GGA-PBE predicts that Ga2Co6Mn3Sb (space group P-3m1) has a DOS near EF (about ±0.4 eV) of 0.489 states/eV per atom and a largest on-site spin moment of 2.962 μB.

GGA-PBEsol predicts that MnLi2O2 (space group P-3m1) (uniaxial strain ε = +1.5% along [0001]) has an average strain perpendicular to the loading direction of -0.364 %.

GGA-PBE predicts that Ga3AsBi2 (space group Imm2) has a DOS near EF (about ±0.2 eV) of 0.085 states/eV per atom.

GGA-PBE gives Ba3Mn4Si16 (space group I4/mmm) a formation energy of -0.07 eV/atom.

GGA-PBEsol predicts that Al2Cu3Co2 (space group R3m) (biaxial ε∥ = -0.5%, (0001) plane) has a magnetic moment per atom of 0.37 μB per atom.

SevenNet-l3i5 (machine-learned potential) predicts that BiLiO3 (space group R-3) (remark: without LO-TO splitting) has a highest-frequency Γ mode without LO–TO splitting of 578 cm-1.

GGA-PBE gives W2Ta (space group Fmmm) a DOS near EF (about ±0.2 eV) of 0.460 states/eV per atom and an average Fermi velocity of 7.546 10⁵ m/s.

SevenNet-l3i5 (machine-learned potential) gives GaYN2 (space group P3m1) a c44 of 22.50 GPa, a Hill-averaged Poisson ratio of 0.384, a longitudinal wave velocity of the polycrystalline aggregate of 5.703 km/s, a transverse sound velocity vt of the polycrystalline aggregate of 2.479 km/s and a Debye temperature (elastic) of 336.8 K.

GGA-PBE gives LiRbSO (space group P3m1) a length of lattice vector a of 4.628 Å, a unit-cell parameter c of 10.11 Å, a density ρ of 2.488 g/cc and a nearest-neighbor distance averaged over all atoms of 2.130 Å.

PET-OMat-S (machine-learned potential) gives CrTi2CN2 (space group P-3m1) (biaxial ε∥ = -1.5%, (11-20) plane) an energy difference ΔE with respect to the unstrained lattice of 7.047 meV atom⁻¹ and an avg. in-plane stress (+ = tension) of -8.095 GPa.

r²SCAN gives 1T-WTe2 (remark: doubtful: it includes the strain energy of another functional's geometry) a formation energy of 0.14 eV/atom. Experiment gives WTe2 (Pmn21) a formation enthalpy of -38 kJ/mol (single crystal, 298.15 K, fluorine combustion calorimetry).

PBE+D3(BJ) gives SnZrSe4 (space group P2/m) a mean atomic volume of 25.2 Å3/atom.

vdW-DF-cx predicts that Ti3MoS8 (space group P-6m2) has a mean atomic volume of 18.4 Å3/atom.

r²SCAN gives Ti3HfO8 (space group Pmmm) a mean atomic volume of 11.0 Å3/atom.

HSE06@PBE gives CdCaF4 (space group Cmmm) a calculated band-gap energy of 6.57 eV.

PBEsol+U gives Mg3Zn2CdS3Se3 (space group P31m) a reciprocal of the direction-averaged inverse hole effective mass of 0.365 m₀.

GGA-PBE gives Bi4Mn2CaSr (space group P4mm) (uniaxial strain ε = +1.2% along [100]) (remark: not the ground state) a calculated band-gap energy of 0.00 eV.

PET-OMAD-S (machine-learned potential) predicts that HfO2 (space group P42/nmc) (biaxial ε∥ = +2.25%, (001) plane) has a lowest q = 0 optical phonon frequency ν_opt (minus sign if imaginary) of 24.37 cm-1.

r²SCAN predicts that MoW3S5Se3 (space group Cm) (remark: doubtful: it includes the strain energy of another functional's geometry) has a formation energy of -0.79 eV/atom.

RPBE+D4 predicts that ZnMg2O3 (space group P-3m1) (uniaxial strain ε = -1.2% along [0001]) has a lowest q = 0 optical phonon frequency ν_opt (minus sign if imaginary) of 138.8 cm-1, an average electronic part of the relative permittivity of 3.735, a zero-frequency electronic refractive index (directional average) of 1.933 and a birefringence n∥ − n⊥ relative to the optic axis of -0.026.

GGA-PBE predicts that NbTa3TiC5 (space group Imm2) has a mean atomic volume of 11.0 Å3/atom.

GGA-PBE predicts that rock-salt NaI (biaxial ε∥ = +2.4%, (001) plane) has a mean atomic volume of 36.1 Å3/atom. When unstrained NaI (Fm-3m) is measured, the volume is 33.90 Å³/atom (diffraction).

GGA-PBE gives chalcopyrite GaAgSe2 a length of lattice vector a of 6.046 Å, a unit-cell parameter c of 11.27 Å, a density ρ of 5.411 g/cc and a nearest-neighbor distance averaged over all atoms of 2.513 Å. Measurements on it find a = 5.973, c = 10.88 Å (chalcopyrite) and a density of 5.71 g/cm³ (single crystal).

GGA-PBE gives wurtzite CdTe (space group P63mc) (-1.5% uniaxial strain along [0001], other dimensions held) an energy difference ΔE with respect to the unstrained lattice of 1.935 meV atom⁻¹ and a uniaxial stress (+ tensile, − compressive) of -0.961 GPa.